In the lab, Ni2In (P63/mmc) at ambient pressure shows a volume of 12.97 Å³/atom (diffraction). With DFT (PBEsol), we obtain for hexagonal Ni₂In (P6₃/mmc) (at 8 GPa) a mean atomic volume of 12.9 Å³/atom. Calculations on Fe4Co3Ni (Cmmm) with DFT (PBEsol) (remark: doubtful: it includes the strain energy of another functional's geometry) yield a formation energy from the elements of 0.03 eV atom⁻¹. Calculations on L12 AlPt₃ with DFT (PBEsol) yield a c44 of 130.7 GPa, a Poisson's ratio (Hill) of 0.314, a longitudinal acoustic velocity (polycrystalline average) of 4.768 km/s, a transverse sound velocity vt of the polycrystalline aggregate of 2.482 km/s and a Debye characteristic temperature from elastic data of 338.9 K. Calculations on tetragonal TiAlCo₆ (P4/mmm) with MACE-MPA-0 (machine-learned potential) yield a c44 of 118.7 GPa. Calculations on tetragonal VW (I4₁/amd) with DFT (r2SCAN) (remark: doubtful: it includes the strain energy of another functional's geometry) yield an energy per atom referenced to the Cmmm atomic arrangement of 4.580 meV per atom. Calculations on monoclinic InGa₂AlO₆ (Cm) (+2% uniaxial strain along [001]) with DFT (PBE) yield a harmonic mean of the directional hole effective masses of 2.992 m_0, an elastic strain energy of 2.830 meV per atom and a tension-positive uniaxial stress of 4.077 GPa. With DFT (PBE), we obtain for SnSi7C8 (Cm) (-4.5% uniaxial strain along [001]) a length of lattice vector a of 21.41 angstrom, a b-axis length of 3.191 angstrom, a unit-cell parameter c of 5.224 angstrom, a density of 3.947 g/cc, an average nearest-neighbor distance ⟨dNN⟩ of 1.879 angstrom and a shortest Si–X distance (X in the first shell) of 1.805 angstrom. Calculations on tetragonal WMoO₆ (P4mm) with DFT (PBEsol) (remark: doubtful) yield a shortest Mo–X distance (X in the first shell) of 1.717 angstrom. Calculations on monoclinic YLuSi₂O₇ (C2) (+1.5% uniaxial strain along [010]) with MACE-MPA-0 (machine-learned potential) yield a mean atomic volume of 13.1 Å³/atom. With MEAM (force field), we obtain for rock-salt NbC (Fm-3m) (-3% biaxial strain in the (111) plane) an elastic strain energy of 42.93 meV per atom and a ⟨σ∥⟩ (tension positive) of -19.76 GPa. Calculations on orthorhombic In₃GaSbAs₃ (Pmm2) (+2% biaxial strain in the (001) plane, other dimensions held) with DFT (PBEsol) yield an elastic strain energy of 7.910 meV per atom and a ⟨σ∥⟩ (tension positive) of 2.182 GPa. Calculations on monoclinic CoNi₂Cu₃Sn₂ (Pm) (+1.5% uniaxial strain along [100]) with DFT (PBEsol) yield a length of lattice vector a of 4.770 angstrom, a b-axis length of 4.217 angstrom, a unit-cell parameter c of 5.183 angstrom, a density of 9.628 g/cc, an average nearest-neighbor distance ⟨dNN⟩ of 2.559 angstrom and a shortest Co–X distance (X in the first shell) of 2.589 angstrom.